Simulation summary

Within PET-MAD-S 1.6 (machine-learned potential), SnGe3Si12 (Cm) is found to have a frequency of the lowest Γ-point optical mode (negative values denote imaginary frequencies) of 67.65 cm⁻¹.
Within LDA, ZrPt2NiSi4 (Pm) is found to have an electronic density of states near the Fermi level (within about 0.2 eV) of 0.537 states/eV per atom.
A sheet of SnBiSbTe4 was studied in revPBE, where its computed energy band gap equals 0.7 eV.
Within PBEsol0, LaNdO3 (P3m1) is found to have a net magnetization of 0.6 μB/atom.
Within PBE, In2AlAsSb2 (Imm2) (biaxially strained by -4.5% in the (001) plane) is found to have a mean in-plane stress (negative in compression) of -3.457 GPa.
Within PBE, glaserite-type K3NaCr2O8 (remark: doubtful) is found to have a hole conductivity effective mass (directional harmonic mean) of 4.629 m0.
BaSi6 (Cmcm) was studied in PBE, where its formation energy equals -0.1 eV atom⁻¹.
Within PBEsol, Zr2OsCu (P4/mmm) (uniaxially strained by -0.8% along [110]) is found to have a computed energy band gap of 0.0 eV.
Within r2SCAN+D3(BJ), hexagonal close-packed ruthenium is found to have an electronic density of states near the Fermi level (within about 0.2 eV) of 0.750 states/eV per atom and a Fermi velocity averaged over the Fermi surface of 7.324 10⁵ m/s.
Al6P5As (R3) was studied in GFN1-xTB (tight binding), where its cell volume per atom equals 21 A^3/atom.
In the lab, ZnS (16-layer polytype, P63mc) shows a volume of 19.78 Å³/atom (diffraction). NaCl-type zinc sulfide was studied in PET-OMAD-S (machine-learned potential), where its cell volume per atom equals 16 A^3/atom.
Within PBE, SrBaZr2O6 (Fm-3m) (lattice fixed to that of SrBaTi2O6) is found to have a computed energy band gap of 3.6 eV.